How well do first-principles methods describe Ba2La2NiTe2O12 (R-3)?

### Lattice constant c
| source | value | notes |
|---|---|---|
| r²SCAN | 27.68 Å | calculated |
| experiment | 27.6 Å | 295 K, powder X-ray diffraction |
| experiment | 27.472 Å | 12 K, powder neutron diffraction |

### Lattice constant a
| source | value | notes |
|---|---|---|
| r²SCAN | 5.695 Å | calculated |
| experiment | 5.668 Å | 12 K, powder neutron diffraction |